DFT results

According to HSE06, NiPtBi2 [P-3m1, #164] has a calculated E_gap of 0.00 eV.
At the SCAN level, ZrAgIn [F-43m, #216] (remark: doubtful: the gap is so narrow that the bands may be inverted) shows a m_e* of 0.20 m_e.
According to PBEsol, TiMoNbIr [F-43m] has a Debye characteristic temperature from elastic data of 402.2 K.
At the r²SCAN+D3(BJ) level, Ca2Ge [Fm-3m] shows an atomic volume of 30.3 Å^3/atom. Experimentally, Ca2Ge (P63mc) has a volume of 31.39 Å³/atom (diffraction).